DFT results

SiGeCO6 in P2 / DFT (PBE) / atomic volume 12.5 Å3/atom
thortveitite (scandium disilicate) / DFT (PBEsol) / atomic volume 11.5 Å3/atom; vs lab value: volume = 11.47 Å³/atom (diffraction)
cubic Hf4CN3 in Pm-3m, #221 / PET-OMAD-S (machine-learned potential) / atomic volume 11.6 Å3/atom
ZrSiTe in P4/nmm / PET-OMAD-S (machine-learned potential) / atomic volume 20.8 Å3/atom; vs lab value: volume = 21.66 Å³/atom (295 K, diffraction)